ThNi5 (space group P6/mmm), compare: unasked by RPBE → GGA-RPBE atomic volume 14.48 Å^3/atom, E_form (GGA-RPBE) -0.403 eV atom⁻¹, RPBE max. site moment 0.30 Bohr magnetons [measured: volume 13.96 Å³/atom (diffraction), formation enthalpy -208.8 kJ/mol (high-temperature direct synthesis calorimetry)]
Sc4Rh7Ge6 (space group Im-3m), compare: mixture by RPBE → GGA-RPBE atomic volume 16.43 Å^3/atom, E_form (GGA-RPBE) -0.893 eV atom⁻¹